Calculated properties

We ran TASK on Bi1 Li2 Sb1 Te4 (P2/m) (remark: doubtful) and found that its CBM effective mass is 0.23 mₑ.
When Ag1 Au4 Sr1 (F-43m) is calculated with DFT (r2SCAN), the average volume per atom is 20.6 A^3/atom.
We ran PET-OMat-S+D3(BJ) (machine-learned potential) on Al2 Br6 Pb1 (R3) and found that its lowest zone-center optical phonon frequency (negative if imaginary) is 23.12 cm⁻¹.
We ran DFT (LDA) on As1 Ba2 Cl1 (R-3m) (remark: without LO-TO splitting) and found that its highest phonon wavenumber at q = 0 (without LO–TO splitting) is 153 cm⁻¹.
When NbPt2S6 (C2/m) is calculated with rVV10, the lowest zone-center optical phonon frequency (negative if imaginary) is -99.95 cm⁻¹.
When Ag3 As1 Se4 (P-43m) is calculated with TPSS, the density of states within about 0.2 eV of the Fermi energy is 0.474 states/eV per atom.
We ran PET-OMat-S (machine-learned potential) on Cd2 Hg3 S3 Se2 (Imm2) and found that its lowest zone-center optical phonon frequency (negative if imaginary) is 23.14 cm⁻¹.
We ran HSEsol on Ta5V (P4/mmm) and found that its average volume per atom is 17.0 A^3/atom.
We ran DFT (LDA) on Au2 Ni1 Sn2 (P-6m2) and found that its density of states within about 0.2 eV of the Fermi energy is 0.382 states/eV per atom.
When Ca1 K2 P4 Rb2 Sr3 (Fmm2) is calculated with hybrid DFT (HSE06), the calculated E_g (direct) is 1.901 eV.
When Ag1 Br2 Na1 (R-3m) is calculated with DFT-PBEsol, the formation energy is -1.02 eV per atom.
We ran optB88-vdW on InGaOSe2 (Cc) (remark: doubtful: it includes the strain energy of another functional's geometry) and found that its formation energy is -0.79 eV per atom.
We ran SevenNet-l3i5 (machine-learned potential) on Ga2 In1 Si1 (Pmmm) (remark: doubtful: it relaxed to a cell whose proportions differ from the given one's by over 8%; without LO-TO splitting) and found that its highest phonon wavenumber at q = 0 (without LO–TO splitting) is 138 cm⁻¹.
We ran DFT (r2SCAN) on hexagonal zirconium monoxide (+1.8% shear strain between [0001] and [1-100]) and found that its average nearest-neighbor distance is 2.177 Å, its shortest O–X distance (X in the first shell) is 2.144 Å and its largest O–ligand distance in the first coordination shell is 2.283 Å.
We ran hybrid DFT (HSE06) on HfVCN (P-6m2) (remark: doubtful: it includes the strain energy of another functional's geometry) and found that its formation energy is -0.95 eV per atom.
When Lu2Si2O7 (lutetium pyrosilicate) (P21/c) is calculated with SevenNet-0 (machine-learned potential), the lowest zone-center optical phonon frequency (negative if imaginary) is 56.60 cm⁻¹.
When ZrZnCu (P-6m2) is calculated with DFT-PBEsol, the out-of-plane (c-axis) ρλ product is 5.367 10⁻¹⁶ Ω m².
We ran DFT (LDA) on GaAl2N3 (I4/mmm) (at 5 GPa) and found that its calculated bandgap is 2.62 eV. Experimentally, GaAl2N3 (alloy, P63mc) has a band gap of 4.87 eV (film, optical transmittance and reflectance).
When Al4 Ni1 Pd1 Y2 (Amm2) is calculated with PET-OMat-S (machine-learned potential), the Voigt–Reuss–Hill shear modulus is 46.54 GPa, the Hill Young's modulus E_H is 118.9 GPa, the Poisson's ratio (Voigt–Reuss–Hill average) is 0.277, the isotropic aggregate V_P is 5.469 km s⁻¹, the transverse acoustic velocity v_T in polycrystalline form is 3.038 km s⁻¹ and the θ_D^el is 380.5 K.
We ran optB86b-vdW on Cu (copper) (+1% uniaxial strain along [110]) and found that its density of states within about 0.2 eV of the Fermi energy is 0.298 states/eV per atom, its Fermi velocity averaged over the Fermi surface is 11.04 10⁵ m/s, its intraband plasma frequency ω_p (isotropic average) is 9.037 eV, its directionally averaged resistivity–mean free path product is 6.693 10⁻¹⁶ Ω m², its total energy per atom referenced to zero strain is 0.539 meV per atom and its uniaxial stress (tension positive) is 1.407 GPa. Experiment gives unstrained Cu (Fm-3m) a plasma energy of 9.3 eV (bulk, Drude parameter).
We ran DFT (LDA) on YPtGe3 (I4mm) and found that its formation energy is -0.64 eV per atom.
We ran DFT-PBEsol on Hg1 Se4 Zn3 (Cm) and found that its CBM effective mass is 0.05 mₑ.
When Al1 Rh2 Zn1 (Fm-3m) is calculated with DFT-PBEsol, the average volume per atom is 13.1 A^3/atom.
We ran DFT-PBEsol on Mn2 Nb3 Pd1 (P4/mmm) and found that its lowest zone-center optical phonon frequency (negative if imaginary) is 74.68 cm⁻¹.
When Ga2Al2N3Sb (P3m1) (at 5 GPa) is calculated with r2SCAN-L, the calculated bandgap is 0.00 eV.
We ran hybrid DFT (HSE06) on Ag1 C1 N1 S1 (Pnnm) (-0.75% biaxial strain in the (001) plane) and found that its lowest zone-center optical phonon frequency (negative if imaginary) is 17.27 cm⁻¹.
When Cd1 Mg1 S2 (R3m) (+1.5% biaxial strain in the (0001) plane, other dimensions held) is calculated with HSE06+BSE, the BSE refractive index at 589 nm is 2.511.
When Ga5 In1 Se3 Te3 (Cm) (+2% uniaxial strain along [010]) is calculated with PET-OMAD-S+D3(BJ) (machine-learned potential), the lowest zone-center optical phonon frequency (negative if imaginary) is 40.49 cm⁻¹.
When Mg3 O4 Zn1 (Pm-3m) (+2% biaxial strain in the (001) plane) is calculated with revTPSS, the average volume per atom is 9.8 A^3/atom.
We ran DFT-PBEsol on Ag2 Cl4 Pb1 (C2/m) and found that its calculated E_g (direct) is 2.730 eV.
When Ta2VMoGa2 (P-4m2) is calculated with PET-OMat-S (machine-learned potential), the average volume per atom is 16.0 A^3/atom.
We ran DFT (LDA) on Co3 Fe2 Ge1 (P-3m1) (remark: doubtful: it includes the strain energy of another functional's geometry) and found that its formation energy is -0.08 eV per atom.